According to DFT (PBEsol), BN in F-43m, No. 216 has a Hill-averaged Poisson ratio of 0.123, an empirical Vickers hardness estimate of 58.62 GPa, a polycrystalline P-wave velocity of 16.04 km s⁻¹, a S-wave velocity of the polycrystalline material of 10.51 km s⁻¹ and a θD from the mean sound velocity of 1901 K. As measured, it has a Poisson's ratio of 0.12 (cubic, polycrystal, 298 K), a Vickers hardness of 48 GPa (cubic, approximate), a longitudinal speed of sound of 16420 m/s (zinc blende, average calculated from measured elastic moduli), a transverse speed of sound of 11200 m/s (zinc blende, orientational average, inelastic X-ray scattering) and a Debye temperature of 1860 K (calorimetric, T→0 limit from published cryogenic heat capacities).